Nb2Cr2CN in P21/m, (010) surface, 7.6 Å film by DFT-PBEsol (remark: doubtful) → net magnetization 0.18 μ_B/atom
MnBi2Se2Te2 in R-3m, sheet, 1 layer by PBE+D3(BJ) → net magnetization 0.71 μ_B/atom
Na2MnN2 in P-3m1 by DFT-PBEsol → net magnetization 0.48 μ_B/atom
(11-20)-oriented HgMnTe2 surface in R3m, 4.5 Å thin film by DFT-PBEsol (remark: not the ground state) → net magnetization 1.25 μ_B/atom
VF4 (vanadium tetrafluoride) in P21/c by DFT (LDA) → net magnetization 0.20 μ_B/atom
(101)-oriented As2Co2Eu surface in I4/mmm, 7.4 Å thin film by DFT-PBEsol → net magnetization 1.36 μ_B/atom
CoAg in P-6m2, (11-20) surface, 9.3 Å film by DFT-r2SCAN → net magnetization 0.92 μ_B/atom
(110)-oriented fcc nickel surface, 8.7 Å thin film by DFT-PBEsol → net magnetization 0.69 μ_B/atom
(111)-oriented L12 Fe3Ge surface, 4.2 Å thin film by DFT (LDA) → net magnetization 1.82 μ_B/atom
LiMgMn3O8Zn in R3m by DFT-PBE → net magnetization 0.57 μ_B/atom
L10 FeNi by DFT-PBEsol → net magnetization 1.57 μ_B/atom [experimental value: Fe0.5Ni0.5 (alloy, Fm-3m): saturation moment per atom = 1.65 μB (magnetisation)]
MnP2Ti in P-3m1 by DFT-PBE → net magnetization 0.62 μ_B/atom
AlCo in P-6m2, (11-20) surface, 5.4 Å film by DFT-PBEsol → net magnetization 0.33 μ_B/atom
C6Cr3NbTa2 in Pmmm by DFT (LDA) → net magnetization 0.44 μ_B/atom
FeB (iron monoboride) in Cmcm, (001)-oriented surface, 4.4 Å thin film by DFT-PBEsol → net magnetization 0.73 μ_B/atom
SmOCl (samarium oxychloride) in P4/nmm, (100)-oriented surface, 3.9 Å thin film by HSE06+D3(BJ)-ATM → net magnetization 1.67 μ_B/atom